Calculated properties

In experiments on Cr3C2 (Pnma), the volume is 8.98 Å³/atom (diffraction). We ran r2SCAN meta-GGA on tongbaite (Cr₃C₂) and found that its cell volume per atom is 8.9 Å³ per atom.
When Li₄Ni₃V₃Sb₂O₁₆ in C2/m is calculated with r2SCAN+U, the cell volume per atom is 10.7 Å³ per atom.
When Ag8Pd(BC4N4)7(CN)4 in P1 is calculated with r2SCAN meta-GGA, the cell volume per atom is 17.8 Å³ per atom.
We ran HSE06 hybrid DFT on ScAl₃N₄ (scandium aluminum nitride) in Amm2 and found that its cell volume per atom is 11.4 Å³ per atom.
We ran r2SCAN+rVV10 on CaCdO₂ (calcium cadmium oxide) in R3̄m and found that its cell volume per atom is 13.2 Å³ per atom.
When Sc₃Ni intermetallic in Pnma is calculated with r2SCAN meta-GGA, the cell volume per atom is 20.5 Å³ per atom.
When HfZr₂N₂H in P3̄m1 is calculated with r2SCAN+rVV10, the cell volume per atom is 11.8 Å³ per atom.
We ran r2SCAN meta-GGA on WB₂₆N₂₇ in Cm and found that its cell volume per atom is 9.4 Å³ per atom.
We ran r2SCAN meta-GGA on TaSi₁₅C₁₆ in Cm and found that its cell volume per atom is 10.6 Å³ per atom.
When Fe₇Pt₆ intermetallic in R3̄m is calculated with r2SCAN meta-GGA, the cell volume per atom is 13.5 Å³ per atom.
As measured, Mn3ZnN (Pm-3m) has a volume of 11.88 Å³/atom (diffraction). When antiperovskite Mn₃ZnN is calculated with r2SCAN+rVV10, the cell volume per atom is 12.2 Å³ per atom.
We ran r2SCAN meta-GGA on Hf₂NbMn₈Al intermetallic in P3m1 and found that its cell volume per atom is 14.9 Å³ per atom.
We ran r2SCAN meta-GGA on Ni₃O₂(O₂)₃ in R3̄ and found that its cell volume per atom is 9.1 Å³ per atom.
We ran r2SCAN+rVV10 on YSc₂Sb (yttrium scandium antimonide) in P4₂/n and found that its cell volume per atom is 25.9 Å³ per atom.
When CoPt5 in Cmmm is calculated with r2SCAN meta-GGA, the cell volume per atom is 14.8 Å³ per atom.
When BiMg₂FeO₆ (bismuth magnesium iron oxide) in R3 is calculated with r2SCAN+rVV10, the cell volume per atom is 11.1 Å³ per atom.
When Ti₂NbSi₂ (titanium niobium silicide) in P4/mbm is calculated with DFT (PBEsol), the cell volume per atom is 15.0 Å³ per atom.
We ran HSE06+D3 on stannite-type Cu₂CdSiTe₄ and found that its cell volume per atom is 26.8 Å³ per atom.
We ran r2SCAN meta-GGA on Hf₄Ni₃Rh intermetallic in Pmm2 and found that its cell volume per atom is 16.4 Å³ per atom.
We ran r2SCAN+rVV10 on CaEuN₂ (calcium europium nitride) in C2/m and found that its cell volume per atom is 17.2 Å³ per atom.
When Pd₇Ge (palladium germanide) in Fm3̄m is calculated with r2SCAN meta-GGA, the cell volume per atom is 14.8 Å³ per atom.
We ran r2SCAN+rVV10 on Sc4As3S in Cmmm and found that its cell volume per atom is 19.6 Å³ per atom.
We ran r2SCAN meta-GGA on Sc₂GeTe in R3̄m and found that its cell volume per atom is 23.4 Å³ per atom.
When Fe (Fm-3m) is measured, the volume is 11.89 Å³/atom (diffraction). We ran r2SCAN meta-GGA on fcc Fe and found that its cell volume per atom is 12.1 Å³ per atom.